Simulation summary

formula  space group  system  theory  result  measured
Cu$_4$FeRh  Amm2, no. 38  -  DFT-PBEsol  longitudinal speed of sound in a polycrystal 5.225 km/s; transverse speed of sound in a polycrystal 2.467 km/s; elastic Debye temperature 362.5 K  -
RhRuZnZr  F$\bar{4}$3m, no. 216  -  r2SCAN-L  volume 15.6 Å³ per atom  -
ScBiSe  I4/mmm  -  DFT-HSE06  energy of formation -1.00 eV per atom  -
Ca2RbCsAsSb  #99  -  DFT (LDA)  volume 36.3 Å³ per atom  -
KNaTe  P$\bar{6}$2m, no. 189  -  DFT-r2SCAN  volume 34.0 Å³ per atom  KNaTe (Pnma): volume 33.78 Å³/atom (diffraction)
Pt$_2$Si  I4/mmm, no. 139  +1% uniaxial strain along [001]  DFT-HSE06  density of states within about 0.2 eV of the Fermi level 0.201 states/eV per atom; mean Fermi velocity 12.90 10⁵ m/s; energy relative to the unstrained cell 0.944 meV/atom; uniaxial stress, positive in tension 1.778 GPa  -
CLaSSc  R3m, no. 160  on the lattice of YScCS  DFT-r2SCAN  mean distance to the nearest neighbour 2.463 Å; mean distance from the La site to its 6 nearest neighbours 2.709 Å  -
In4AsP2Te  Cmmm  -  DFT-r2SCAN  lowest optical phonon at the zone centre (negative if imaginary) -29.81 cm⁻¹  -